Calculated properties

Compound; Space group; System; Functional; Remark; Highest zone-center phonon [cm-1]; experiment
Ti2Ru3P2; R3m; -; HSE06; without LO-TO splitting; 346; -
L12 MnNi3; -; [110] axis strained uniaxially by -1%; MEAM (force field); without LO-TO splitting; 324; -
Rb2SeBr4; I4/mmm; +2% biaxial strain parallel to (110); PBEsol; without LO-TO splitting; 180; -
Mn2FeIn; F-43m; -; HSE12; "not the ground state; doubtful; without LO-TO splitting"; 199; -
1T-niobium ditelluride; P-3m1; [11-20] axis strained uniaxially by +1.5%; r²SCAN+D3(BJ); without LO-TO splitting; 262; unstrained NbTe2 (monoclinic distorted 1T, C2/m): highest zone-centre phonon 254.1 cm⁻¹ (Raman spectroscopy)
AgC2N3 (silver dicyanamide); Pnma; [001] axis strained uniaxially by -3%; PBEsol; without LO-TO splitting; 2335; -
NaYIn2Cl6; R3; lattice parameters set to NaScIn2Cl6 values; PBEsol; without LO-TO splitting; 289; -
TiOsCoGa; F-43m; -; r2SCAN; without LO-TO splitting; 271; -
Cs3TaO2S2; Imm2; under 1.5 GPa pressure; PBEsol; without LO-TO splitting; 845; -
Ag4CuIn; P3m1; -; SevenNet-0 (machine-learned potential); without LO-TO splitting; 189; -
Mg4CuGa; I422; -1.5% biaxial strain parallel to (100); r2SCAN; without LO-TO splitting; 278; -
La4CuGa; P4/mmm; -; PBEsol; without LO-TO splitting; 138; -
A15 Ti3Hg; Pm-3n; -; PBEsol; without LO-TO splitting; 325; -
Gd3ScO; Pm-3m; under 3 GPa pressure; HSE06; "not the ground state; without LO-TO splitting"; 283; -
BaZnSiGe2; I4mm; -; PBEsol; without LO-TO splitting; 300; -
NaCdIrH6; F-43m; under 2.5 GPa pressure; LDA; without LO-TO splitting; 2109; -